Q: What does the Hubbard-I limit (on PBEsol, with multiplets scaled to measurement) give for SmAu2Ge2 (I4/mmm, tetragonal)?
A: The f ion's valence in the Hubbard-I limit is 3 and the energy to bring an electron from the filled bands into the f shell, in the Hubbard-I limit is 0.6 eV.